With GGA-PBEsol, we obtain for alpha-BaZn<sub>2</sub>As<sub>2</sub> (space group Pnma) a lattice parameter a of 9.886 angstrom, a b of 4.217 angstrom and a unit-cell parameter c of 10.772 angstrom. In experiments on it, a = 10.01, b = 4.246, c = 10.91 Å (diffraction, on the paper's own axes).